Calculated properties

- O$_{2}$Ti-B, (100) facet, 11.6 Å thick film: LDA IP 7.8 eV [measured: O2Ti (phase not stated): ionisation energy = 7.3 eV]
- HNaS (P2$_{1}$/m), (010) facet, 9.0 Å thick film: LDA IP 5.6 eV
- wolframite-type O$_{4}$ScTa, (001) facet, 7.7 Å thick film: PBE IP 6.5 eV
- SnSi3 (P3m1), (11-20) surface, 6.0 Å film, hydrogen-capped: PBEsol IP 5.1 eV
- ilmenite-type MgSnO3 (R-3), (11-20) surface, 10.6 Å film: PBEsol IP 6.8 eV
- P$_{2}$Zn (P4$_{1}$2$_{1}$2), (001) facet, 13.8 Å thick film: PW91 IP 5.0 eV
- AsCaTe$_{3}$ (R-3), sheet, layer count 1: HSE06@PBE IP 5.9 eV
- NaAg4Br5 (C2/m), (100) surface, 12.0 Å film: LDA IP 6.2 eV
- S$_{7}$Se$_{3}$Sn$_{5}$ (Cm), sheet, layer count 1: optB88-vdW (remark: doubtful) IP 6.6 eV
- LiNOSi (Pca2$_{1}$), (100) facet, 5.2 Å thick film: r²SCAN IP 6.0 eV
- BiS$_{3}$Sc$_{3}$Se$_{2}$Te, sheet: PBE+SOC (remark: doubtful) IP 6.0 eV
- Al$_{4}$GaInSe$_{3}$Te$_{3}$, sheet: LDA IP 5.7 eV
- 1T-PtSe$_{2}$ (P-3m1), sheet, 2 monolayers: PBE+D3(BJ) IP 4.8 eV
- Rb2S3 (Cmc21), (100) surface, 7.4 Å film: PBEsol IP 4.5 eV
- quartz (O$_{2}$Si) (P3$_{2}$21), (0001) facet, 5.5 Å thick film: PBE+D4 IP 8.3 eV [measured: O2Si (amorphous): ionisation energy = 9.4 eV]
- 4H-GaSe, sheet, 4 monolayers: rev-vdW-DF2 IP 5.5 eV [measured: GaSe (P-6m2): ionisation energy = 5.4 eV (ultraviolet photoemission in ultrahigh vacuum)]
- WSSe, neutral S-on-W antisite in a sheet, 36-atom cell: PBEsol (remark: doubtful) IP 4.8 eV
- Cd$_{2}$O$_{4}$Si (Pbam), (010) facet, 9.7 Å thick film: HSE06+D4 IP 6.1 eV
- AsO$_{4}$Sb, sheet: LDA IP 7.0 eV
- scheelite-type AgO$_{4}$Re, (001) facet, 8.7 Å thick film: PW91 IP 7.5 eV
- Cl$_{3}$Mn (P3$_{2}$12), sheet, layer count 1: r2SCAN+rVV10 (remark: not the ground state) IP 7.1 eV
- AlInN$_{2}$ (Pmc2$_{1}$), (010) facet, 11.5 Å thick film: PBE IP 5.2 eV
- S$_{2}$Sb$_{2}$SnTe$_{2}$ (R3m), sheet, 2 monolayers: LDA (remark: doubtful) IP 5.3 eV
- InKTe$_{2}$ (I4/mcm), (101) facet, 11.1 Å thick film: PBE IP 4.4 eV